Simulation summary

CdHgTe2 (space group R3m), (11-20) surface, 4.6 Å film | HSE06 | ionisation energy 5.61 eV
Bi2Te2Se (space group R-3m), nanosheet, 2-layer | PBE+D4 | ionisation energy 5.00 eV
KI, thin film exposing the (001) face, approximately 10 Å thick, with Na on the outermost K sites | PBEsol | ionisation energy 6.15 eV
(1 0 0) ordered Si1.5Ge0.5C surface (space group Imm2), 6.4 Å thick film | r2SCAN | ionisation energy 5.32 eV
(11-20) In2AlAs2Sb surface (space group P3m1), 8.7 Å thick film | MS2 | ionisation energy 5.11 eV
SnSiO4 (space group P-421m), (100) surface, 9.1 Å film | PBE | ionisation energy 7.39 eV
(0001) Sc2O3 surface (space group R-3c), 4.7 Å thick film | PBEsol | ionisation energy 3.96 eV
ordered Sn0.5Ge0.5Se0.5Te0.5 (space group Pm), nanosheet, 1 monolayer | HSE06@PBE (remark: doubtful) | ionisation energy 4.13 eV
AlN (space group F-43m), (110) surface, 6.2 Å film | RPBE | ionisation energy 5.60 eV [experiment: AlN (P63mc): ionisation energy 9.5 eV (air-exposed epitaxial film, unchanged after sputter and anneal, synchrotron ARUPS)]
(0 0 1) AgReO4 surface (space group I4_1/a), 11.3 Å thick film | r2SCAN | ionisation energy 7.32 eV
GeCr2SiTe6 (space group R3), sheet, 2 layers | LDA | ionisation energy 5.07 eV
Ge2SSe (space group Pmc21), sheet, 4 layers | LDA (remark: doubtful) | ionisation energy 4.54 eV [experiment: Ge2SSe (alloy, Pnma): ionisation energy 5.6 eV (XPS)]
AsSbSe2Te (space group R3m), nanosheet, 3-layer | r²SCAN+D3(BJ) (remark: doubtful) | ionisation energy 5.35 eV
(11-20) BaS surface (space group P6_3/mmc), 10.9 Å thick film | PBE | ionisation energy 3.95 eV [experiment: BaS (cubic, Fm-3m): ionisation energy 4.9 eV (298 K, photoelectric threshold)]
MoAsBr, Br-site Cl in a sheet, on 1 of 12 sublattice sites | HSEsol (remark: doubtful) | ionisation energy 6.51 eV
(11-20) ordered CdS0.6Se0.4 surface (space group R3m), 4.3 Å thick film | PBE | ionisation energy 5.91 eV
(11-20) ordered Ga0.5Al0.5P surface (space group P3m1), 9.6 Å thick film | HSE06@PBE | ionisation energy 6.06 eV
(0 1 0) Ga3AlN3P surface (space group Cm), 5.0 Å thick film | r2SCAN | ionisation energy 5.53 eV
(1 0 0) HfO2 surface (space group P4_2/nmc), 3.6 Å thick film | HSE06@PBE | ionisation energy 7.25 eV
(0001) β-Si3N4 surface, 7.3 Å thick film | PBE0@PBE | ionisation energy 7.06 eV
(11-20) ordered CdS0.5Se0.5 surface (space group R-3m), 4.0 Å thick film | LDA | ionisation energy 5.59 eV
berndtite (SnS2) (space group P-3m1), nanosheet, 2-layer | PBE+D3(BJ) | ionisation energy 6.73 eV [experiment: SnS2 (P-3m1): ionisation energy 6.44 eV (single crystal, 300 K, slight surface contamination, possible band bending, XPS)]
wurtzite InSb (space group P63mc), (10-10) surface, 12.0 Å film | PBEsol | ionisation energy 4.55 eV [experiment: InSb (F-43m): ionisation energy 4.9 eV]
(1 0 0) AgO4I surface (space group I-42m), 5.2 Å thick film | HSE06 | ionisation energy 7.98 eV